Calculated properties

Compound  Space group  Theory  Result  expt.
CsBaSrPt  P3m1  r2SCAN+rVV10  net magnetization 0.00 Bohr magnetons per atom  -
U2PtC2  I4/mmm  DFT (r2SCAN)  volume 15.9 A^3/atom  -
Si: silicon with 2 P added and 3 Si removed, structure 1542ca  -  DFT (r2SCAN)  energy relative to the starting structure -0.89 eV  -
Cr₂IBrCl₂  Pm  r2SCAN+rVV10  volume 26.9 A^3/atom  -
Co₂MgSiC  Cmcm  DFT (r2SCAN)  net magnetization 0.00 Bohr magnetons per atom  -
monoclinic K₂TeCl₆  -  r2SCAN+rVV10  volume 28.4 A^3/atom  K2TeCl6 (Fm-3m): volume = 28.96 Å³/atom (diffraction)
CuMgF4  Cmmm  r2SCAN, with faces that a learned potential relaxed and DFT didn't  nanoparticle formation energy ΔEf at a size of 5 nm, using slab models relaxed only with a machine-learned interatomic potential -2.739 eV per atom  -
NC/N-functionalized Ge(111) (NC:N = 2:1, ε = +0.5%)  -  VASP (HSE06)  surface ionization potential 8.03 eV; EA 7.41 eV  -
annealed Ga-doped Si (Ga content 10^19.9 cm⁻³, growth temperature 960 °C, hydrogen pressure during growth 10^−3.5 bar, annealing temperature 400 °C)  -  Ours   (r2SCAN)  log₁₀(p/cm⁻³) 19.90; log10 concentration at the solubility limit (at./cm³) 20.19; supersaturation Δμ -0.139 eV  -
PtNiSi  Pnma  DFT (r2SCAN)  net magnetization 0.00 Bohr magnetons per atom  -
VMgNaO₄  Pnma  DFT (r2SCAN)  net magnetization 0.00 Bohr magnetons per atom  -
AlZn₂CsS₄  Ima2  hybrid DFT (HSE06)  calculated minimum direct band gap 4.50 eV  -
CdK₂O₂  Pbcn  DFT (r2SCAN)  theoretical density 3.88 g/cm³; decomposition energy ΔEd (compound minus competing phases) -22 meV/atom; atomisation energy per atom 2.99 eV per atom  -
ZnCuAgCl₄  Pc  DFT (r2SCAN)  volume 24.1 A^3/atom  -
AuZr₂  I4/mmm  DFT (r2SCAN)  theoretical density 9.93 g/cm³; decomposition energy ΔEd (compound minus competing phases) -2 meV/atom; atomisation energy per atom 5.39 eV per atom; DOS at EF 0.42 per eV per atom  -
GaPtY₂  Amm2  DFT (r2SCAN)  net magnetization 0.00 Bohr magnetons per atom  -